Simulation summary

DFT (PBE) run on tetragonal silicon(IV) sulfide, -4.5% isotropic strain within the (001) plane finished: computed smallest direct gap = 3.147 eV
PBE0@PBE run on KTaO3 (potassium tantalum oxide) (Pm-3m, no. 221), +1.2% isotropic strain within the (001) plane finished: computed smallest direct gap = 5.140 eV [experiment: unstrained KTaO3 (Pm-3m): smallest direct gap = 4.35 eV (single crystal, spectroscopic ellipsometry)]
HSE06@PBE run on alpha-KHF2 (I4/mcm) finished: computed smallest direct gap = 9.419 eV
DFT-LDA run on RbO3Cl (R3m, no. 160) finished: computed smallest direct gap = 5.252 eV
DFT (PBEsol) run on AlBPSb (P3m1, no. 156) finished: computed smallest direct gap = 1.114 eV
AM05 run on chalcopyrite-type LiPN2, uniaxial [100] strain of +2% finished: computed smallest direct gap = 4.625 eV
WC run on B3 beryllium selenide, uniaxial ε_[110] = +2.4%, ε_⊥ = 0 finished: computed smallest direct gap = 3.941 eV [experiment: unstrained BeSe (zincblende, F-43m): smallest direct gap = 5.5 eV (direct gap at zone centre)]
GFN1-xTB (tight binding) run on 3C-carborundum (F-43m, no. 216), uniaxial [001] strain of -1% finished: computed smallest direct gap = 3.830 eV [experiment: unstrained SiC (3C, F-43m): smallest direct gap = 6.0 eV (298 K)]